{"compound": "BaBi2O4", "space_group": "R-3m", "system": "sheet, 3 layers", "method": "rVV10", "theoretical smallest direct gap [eV]": 2.543}
{"compound": "PtGeTe", "space_group": "Pca2_1, orthorhombic", "method": "DFT (PBEsol)", "remark": "doubtful: the gap is so narrow that the bands may be crossed or inverted", "theoretical smallest direct gap [eV]": 0.475}
{"compound": "calcium niobium nitride Ca2NbN3", "space_group": "C2/c, monoclinic", "system": "(110) surface plane, 10.8 Å film", "method": "hybrid DFT (HSE06)", "theoretical smallest direct gap [eV]": 1.756}
{"compound": "MgIn2Po4", "space_group": "I-42m", "system": "(101) surface, 11.4 Å film", "method": "HISS", "theoretical smallest direct gap [eV]": 1.361}
{"compound": "TlHBr2", "space_group": "I4/mcm", "system": "(100) surface, 3.7 Å film", "method": "DFT (PBEsol)", "theoretical smallest direct gap [eV]": 3.058}
{"compound": "TaS2H", "space_group": "R3m, rhombohedral", "system": "2D slab, 4 layers", "method": "SCAN", "theoretical smallest direct gap [eV]": 2.523}
{"compound": "(11-20)-oriented Al3InAs2Sb2 surface", "space_group": "P3m1, trigonal", "system": "6.4 Å film", "method": "MS-B86bl", "theoretical smallest direct gap [eV]": 0.803}
{"compound": "(11-20)-oriented ZnYAsO surface", "space_group": "R-3m, rhombohedral", "system": "3.9 Å film", "measured": "bulk ZnYAsO (P4/nmm): band gap = 1.9 eV (optical)", "method": "r2SCAN+D3(BJ)-ATM", "theoretical smallest direct gap [eV]": 2.037}
{"compound": "strontium tungstate (SrWO4)", "space_group": "P2/c, monoclinic", "system": "(010) surface plane, 5.8 Å film", "method": "DFT (r2SCAN)", "theoretical smallest direct gap [eV]": 5.152}
{"compound": "(001)-oriented Ta4SiSe8 surface", "space_group": "F-43m, cubic", "system": "10.3 Å film", "method": "DFT (r2SCAN)", "theoretical smallest direct gap [eV]": 0.416}
{"compound": "FeAsSe", "space_group": "P21/c", "system": "(010) surface, 5.8 Å film", "measured": "bulk FeAsSe (arsenopyrite type, P21/c): band gap = 0.6 eV (ceramic, thermal gap, from resistivity at 600-900 K, resistivity vs temperature)", "method": "hybrid DFT (HSE06)", "theoretical smallest direct gap [eV]": 1.284}
{"compound": "LiF2H", "space_group": "R-3m, rhombohedral", "method": "DFT (PBEsol)", "theoretical smallest direct gap [eV]": 8.394}
{"compound": "(100)-oriented ZnLiFrPo2 surface", "space_group": "I-4m2, tetragonal", "system": "4.6 Å film", "method": "HISS", "theoretical smallest direct gap [eV]": 2.228}
{"compound": "LaCuO3", "space_group": "Pbcm", "system": "(010) surface, 12.6 Å film", "method": "HISS", "theoretical smallest direct gap [eV]": 3.064}
{"compound": "MoWSSe3", "space_group": "P2_1/m, monoclinic", "system": "2D slab, 1 layer", "method": "GLLB-SC", "theoretical smallest direct gap [eV]": 2.145}
{"compound": "GeSi3", "space_group": "I-42d", "system": "(110) surface, 7.8 Å film, hydrogen-capped", "method": "HSEsol+SOC", "theoretical smallest direct gap [eV]": 1.781}
{"compound": "MgHgS2", "space_group": "Pmc21", "system": "(010) surface, 14.0 Å film", "method": "hybrid DFT (HSE06)", "theoretical smallest direct gap [eV]": 2.446}
{"compound": "HfSSe", "space_group": "C2/c, monoclinic", "system": "2D slab, 1 layer", "method": "rev-vdW-DF2", "theoretical smallest direct gap [eV]": 0.810}
{"compound": "(11-20)-oriented Al4N3P surface", "space_group": "P3m1, trigonal", "system": "4.9 Å film", "method": "DFT (r2SCAN)", "theoretical smallest direct gap [eV]": 2.056}
{"compound": "HfSeHBr", "space_group": "R3m, rhombohedral", "system": "2D slab, 1 layer", "method": "BEEF-vdW", "theoretical smallest direct gap [eV]": 2.285}
{"compound": "CaP4", "space_group": "P21/c", "system": "(010) surface, 10.3 Å film", "method": "r2SCAN+D3(BJ)-ATM", "theoretical smallest direct gap [eV]": 1.189}
{"compound": "Sr2CN2F2", "space_group": "P-3m1, trigonal", "method": "GAM", "theoretical smallest direct gap [eV]": 3.530}
{"compound": "Ga5P3As2", "space_group": "Imm2", "measured": "GaP0.6As0.4 (alloy, F-43m): smallest direct gap = 2.16 eV (polycrystal, 1e+17 carriers per cm³, 300 K, electroreflectance)", "method": "BLYP", "theoretical smallest direct gap [eV]": 0.987}
{"compound": "(010)-oriented Mg6S5Se surface", "space_group": "C2/m, monoclinic", "system": "11.1 Å film", "method": "hybrid DFT (HSE06)", "theoretical smallest direct gap [eV]": 2.681}
{"compound": "Y2CBr2", "space_group": "R-3m, rhombohedral", "system": "2D slab, 3 layers", "method": "HSE06+D3", "theoretical smallest direct gap [eV]": 1.706}
{"compound": "potassium sodium zinc oxide KNaZnO2", "space_group": "C2/c, monoclinic", "system": "(001) surface plane, 4.4 Å film", "method": "r2SCAN+rVV10", "theoretical smallest direct gap [eV]": 2.239}
{"compound": "Cd2ZnBe3Se3Te3", "space_group": "P31m, trigonal", "method": "sX-LDA", "theoretical smallest direct gap [eV]": 2.087}
{"compound": "BiInS3", "space_group": "Pnma", "system": "(001) surface, 19.5 Å film", "measured": "BiInS3 (Pnma): band gap = 1.3 eV (film, 500 nm, optical absorption)", "method": "hybrid DFT (HSE06)", "theoretical smallest direct gap [eV]": 2.597}
{"compound": "Rb2PdO2", "space_group": "Immm", "system": "(010) surface, 12.3 Å film", "method": "MS0", "theoretical smallest direct gap [eV]": 1.081}
{"compound": "Zn3Hg2SeTe4", "space_group": "R3m, rhombohedral", "method": "HISS", "theoretical smallest direct gap [eV]": 0.791, "directionally averaged hole effective mass (harmonic mean) [m_0]": 0.222}
{"compound": "Al4CdAs4Se", "space_group": "R3m, rhombohedral", "method": "hybrid DFT (HSE06)", "theoretical smallest direct gap [eV]": 2.342}
{"compound": "PbAt2", "space_group": "R-3m, rhombohedral", "system": "2D slab, 1 layer", "method": "DFT (LDA)", "theoretical smallest direct gap [eV]": 2.345}